First-principles data

[WC] CMoV in No. 156 (remark: doubtful: it includes the strain energy of another functional's geometry): formation energy = -0.38 eV per atom
[GGA-PBEsol] ScAlN2 in R-3m: V/N = 9.8 Å^3/atom
[PET-OMAD-S (machine-learned potential)] B1 magnesium sulfide: V/N = 17.4 Å^3/atom [experimental value: volume 17.61 Å³/atom (diffraction)]
[revPBE+D3] zinc-blende aluminum phosphide in No. 216, +1% biaxial strain in the (001) plane, other dimensions held: calculated energy gap = 1.61 eV [experimental value: unstrained AlP (F-43m): band gap 2.45 eV (300 K, indirect)]
[PET-OMat-S (machine-learned potential)] Al2AsSb in P-4m2: C44 = 41.96 GPa, ν_VRH = 0.260, theoretical Vickers hardness (Hv, empirical model) = 4.971 GPa, polycrystalline longitudinal elastic wave velocity vl = 5.108 km/s, aggregate shear-wave velocity VS = 2.910 km/s, Debye temperature from elastic constants = 321.9 K
[r²SCAN+D4] ordered In0.5Al0.5N in No. 160: calculated energy gap = 1.27 eV [experimental value: In0.5Al0.5N (alloy, wurtzite, P63mc): optical gap 2.56 eV (film, sputtered on sapphire, degenerate n-type 10^20-10^21 cm-3, Burstein-Moss shifted)]
[PBEsol on HSE06 bands + spin-orbit coupling] BGaP2 in No. 115: 300 K electron mobility averaged over x, y and z = 1198 cm²/Vs, c-axis component of the electron mobility tensor at 300 K = 1804 cm²/Vs, μh (300 K, directional average) = 644.9 cm²/Vs, hole mobility perpendicular to the c axis at 300 K = 600.3 cm²/Vs
[GGA-PBEsol] ordered CdS0.5Se0.5 in No. 115, -1% uniaxial strain along [001]: mean transverse strain ε_trans = 0.419 %
[DFT-LDA] CuInTi2 in No. 139: mean density of states in a window of roughly ±0.2 eV centred on EF = 1.244 states/eV per atom, mean Fermi speed = 3.382 10⁵ m/s
[DFT-LDA] GaN2Y in No. 115: calculated energy gap = 0.37 eV
[PET-OMAD-S (machine-learned potential)] ordered Cd0.5Mg0.5S in No. 160: Voigt–Reuss–Hill shear modulus = 16.90 GPa, isotropic Young's modulus in the Voigt–Reuss–Hill (VRH) scheme = 46.21 GPa, C11 = 85.90 GPa, C12 = 46.85 GPa, C13 = 41.16 GPa, C33 = 90.84 GPa
[PET-MAD-S 1.6 (machine-learned potential)] delta′-NbN in P63/mmc, -1% biaxial strain in the (0001) plane: lowest Γ-point phonon frequency excluding acoustic modes (imaginary reported as negative) = 184.1 cm-1
[GGA-PBEsol] HfWRuC in P-6m2: bulk modulus = 265 GPa
[LAK] zinc-blende ZnS in No. 216: V/N = 20.4 Å^3/atom [experimental value: volume 20.51 Å³/atom (diffraction)]
[PET-MAD-S 1.6+D3(BJ) (machine-learned potential)] C2SiZr in No. 160: bulk modulus = 159 GPa
[GGA-PBEsol] α-germanium telluride in No. 160: Debye temperature from elastic constants = 253.4 K [experimental value: Debye temperature 166 K (calorimetric, low-temperature limit)]
[r2SCAN meta-GGA] AsNaZn in No. 129, -2.25% biaxial strain in the (001) plane: calculated energy gap = 1.04 eV
[PBEsol+D3(BJ)] CdH2O2 in P-3m1: conduction-band effective mass = 0.32 mₑ
[PET-OMAD-S (machine-learned potential)] hexagonal lanthanum oxide, at 4 GPa (remark: doubtful: it relaxed to a cell whose proportions differ from the given one's by over 8%): C44 = 74.21 GPa, ν_VRH = 0.253, polycrystalline longitudinal elastic wave velocity vl = 6.621 km/s, aggregate shear-wave velocity VS = 3.805 km/s, Debye temperature from elastic constants = 507.0 K [experimental value: La2O3 (P-3m1) at ambient pressure: Debye temperature 433 K]
[r2SCAN meta-GGA] Nb2Si in No. 164: ρ(300 K) = 17.0 micro-ohm cm
[GGA-PBEsol] CoNiSi2 in No. 123: basal-plane ρλ = 8.272 10⁻¹⁶ Ω m², (ρλ)_c = 10.51 10⁻¹⁶ Ω m²
[SevenNet-0 (machine-learned potential)] Cu in Fm-3m, -2.25% biaxial strain in the (001) plane: V/N = 11.6 Å^3/atom [experimental value: unstrained Cu (Fm-3m): volume 11.50 Å³/atom (diffraction)]
[GGA-PBEsol] Be2Ge in No. 225: mean density of states in a window of roughly ±0.2 eV centred on EF = 0.091 states/eV per atom, Voigt–Reuss–Hill shear modulus = 51.84 GPa, isotropic Young's modulus in the Voigt–Reuss–Hill (VRH) scheme = 132.2 GPa, C11 = 141.8 GPa, C12 = 76.40 GPa, C44 = 70.64 GPa
[GGA-PBE] TiTaRu2 in P4/mmm: V/N = 15.3 Å^3/atom